| crystal | symmetry | observed | functional | result |
|---|---|---|---|---|
| Ba₂SrMoO₆ | P2₁/c | - | HSE06 hybrid DFT | computed Eg (direct) 3.69 eV |
| Ba₄GeSe₂ | I4̄2d | - | HSE06 hybrid DFT | computed Eg (direct) 1.07 eV; bandgap calculated with spin–orbit coupling (SOC) 1.03 eV |
| In₂SeS | P3m1 | - | HSE06 hybrid DFT | computed Eg (direct) 2.02 eV |
| LiAlS₂ | R3̄m | - | HSE06 hybrid DFT | computed Eg (direct) 4.08 eV |
| WSiO₅ | P4/n | - | r²SCAN+U | computed Eg (direct) 3.87 eV |
| CaMo₃S₄ | P1̄ | - | HSE06 hybrid DFT | computed Eg (direct) 1.97 eV; bandgap calculated with spin–orbit coupling (SOC) 1.92 eV |
| LaYCu6Ga4Rh4O24 | P23 | - | HSE06 hybrid DFT | computed Eg (direct) 1.26 eV; bandgap calculated with spin–orbit coupling (SOC) 1.15 eV |
| InGa₂AlO₆ | C2/m | - | HSE06 hybrid DFT | computed Eg (direct) 4.21 eV |
| Ba₆Hf₃O₁₀(O₂)₂ | C2/c | - | HSE06 hybrid DFT | computed Eg (direct) 5.14 eV |
| AgBeGaTe₃ | Cc | - | HSE06 hybrid DFT | computed Eg (direct) 1.40 eV; bandgap calculated with spin–orbit coupling (SOC) 1.20 eV |
| ScInSe2 | R-3m | - | HSE06+D3 | computed Eg (direct) 1.40 eV; bandgap calculated with spin–orbit coupling (SOC) 0.31 eV; ρ 5.48 g/cm3; E_hull (compound itself excluded from the hull) 37 meV atom⁻¹ |
| Be₂GaSi₂N₅ | P2₁ | - | HSE06 hybrid DFT | computed Eg (direct) 5.93 eV |
| GeWO₅ | P4/n | - | r²SCAN+U+rVV10 | computed Eg (direct) 4.07 eV |
| Ca₃BiI₃ | Pm3̄m | - | HSE06 hybrid DFT | computed Eg (direct) 1.99 eV; bandgap calculated with spin–orbit coupling (SOC) 1.47 eV |
| Mg₃B₂N₄ | P4₂/nnm | - | HSE06 hybrid DFT | computed Eg (direct) 3.65 eV; ρ 1.88 g/cm3; E_hull (compound itself excluded from the hull) 145 meV atom⁻¹ |
| CaLaAlGeTe2 | R-3m | - | r²SCAN+rVV10 | computed Eg (direct) 0.32 eV |
| pyrochlore La₂Ce₂O₇ | - | - | HSE06 hybrid DFT | computed Eg (direct) 4.02 eV |
| BaTi₂O₅ | C2 | optical gap 3.4 eV (roughly, at an unstated temperature, from the optical absorption edge, on a single crystal) | HSE06 hybrid DFT | computed Eg (direct) 4.21 eV; bandgap calculated with spin–orbit coupling (SOC) 3.68 eV |
| BaSn(BO₃)₂ | R3̄ | - | HSE06 hybrid DFT | computed Eg (direct) 6.02 eV; ρ 4.81 g/cm3; E_hull (compound itself excluded from the hull) -17 meV atom⁻¹ |
| CdZn₂Be₂S₅ | P1 | - | HSE06 hybrid DFT | computed Eg (direct) 3.97 eV |
| Li₂MgO₂ | Pmma | - | HSE06 hybrid DFT | computed Eg (direct) 5.80 eV; ρ 2.32 g/cm3; E_hull (compound itself excluded from the hull) 79 meV atom⁻¹ |
| CoMnO₂ | Pna2₁ | - | r²SCAN+U | computed Eg (direct) 0.68 eV |
| Ca₈Zn₂Zr₃O₁₆ | C2/m | - | HSE06 hybrid DFT | computed Eg (direct) 3.99 eV |
| Be₃(PO₄)₂ | C2/c | - | HSE06 hybrid DFT | computed Eg (direct) 8.71 eV; ρ 2.85 g/cm3; E_hull (compound itself excluded from the hull) -51 meV atom⁻¹ |